Computed values

r²SCAN gives Rb2Sr2TiNb2O10 in Ccc2 a calculated minimum direct energy gap of 2.08 eV.
HSE predicts that tetragonal ZnCoS₂ in #122 has a calculated minimum direct energy gap of 3.34 eV.
HSE gives LaAlN2 in P4/nmm a calculated minimum direct energy gap of 1.43 eV.
r2SCAN+rVV10 predicts that monoclinic Sr₃P₂H₄ in #12 has a calculated minimum direct energy gap of 1.99 eV.
HSE predicts that Cu2In2Se3S in C2 has a calculated minimum direct energy gap of 0.88 eV and a calculated band gap including spin-orbit coupling of 0.82 eV. As measured, CuInSe1.5S0.5 (alloy, I-42d) has a band gap of 1.1 eV (film, 295 K, optical transmission).
HSE predicts that monoclinic PbZn₁₁S₁₂ in #5 has a calculated minimum direct energy gap of 2.89 eV.
HSE gives trigonal RbK₂TmV₂O₈ in #164 (remark: 4f levels left out) a calculated minimum direct energy gap of 5.10 eV and a calculated band gap including spin-orbit coupling of 4.96 eV.
HSE gives rhombohedral Mg₄ZnO₅ in #166 a calculated minimum direct energy gap of 5.31 eV, a ρ of 4.30 g/cc and an energy above the convex hull of competing phases of 26 meV atom⁻¹.
HSE gives Cu2CdSiTe2S2 in C2 a calculated minimum direct energy gap of 1.66 eV, a calculated band gap including spin-orbit coupling of 1.58 eV, a ρ of 5.18 g/cc and an energy above the convex hull of competing phases of 54 meV atom⁻¹.
HSE predicts that triclinic Hf₇SnO₁₆ in #1 has a calculated minimum direct energy gap of 4.99 eV and a calculated band gap including spin-orbit coupling of 4.99 eV.
HSE predicts that monoclinic Ca₄PbO₅ in #12 has a calculated minimum direct energy gap of 3.62 eV, a calculated band gap including spin-orbit coupling of 3.40 eV, a ρ of 5.09 g/cc and an energy above the convex hull of competing phases of 72 meV atom⁻¹.
HSE predicts that MnZr3Se7 in P-3 has a calculated minimum direct energy gap of 1.41 eV.